r2SCAN gives the strontium nitride Sr₃N₂ in Ia3̄ (spin-restricted) a formation energy of -0.66 eV per atom. Experimentally, Sr3N2 (phase not stated) has a formation enthalpy of -93.4 kcal/mol, or -0.81 eV/atom (298 K).
r2SCAN gives the barium magnesium tin selenide BaMgSn₂Se₆ in P6̄2m a formation energy of -0.78 eV per atom.
r2SCAN+U gives the magnesium molybdenum oxide Mg₅Mo₂O₈ in I4/mmm a formation energy of -2.55 eV per atom.
r2SCAN+rVV10 gives the scandium tin oxide Sc₂SnO₅ in P1̄ (spin-restricted) a formation energy of -3.09 eV per atom.
r2SCAN gives the nickel iron germanide Ni₂FeGe in Fm3̄m a formation energy of -0.14 eV per atom. In the lab, Ni2FeGe (alloy, Pm-3m) shows a formation enthalpy of -103.2 kJ/mol (high-temperature direct reaction calorimetry).
r2SCAN gives the barium iron oxide BaFe₂O₄ in R3̄m a formation energy of -2.03 eV per atom.
r2SCAN+U predicts that Li₉Fe₆CrP₈O₃₂ in Pm has a formation energy of -2.41 eV per atom.
r2SCAN predicts that ZrNbMoN5 in Pnma (no spin) has a formation energy of -0.99 eV per atom.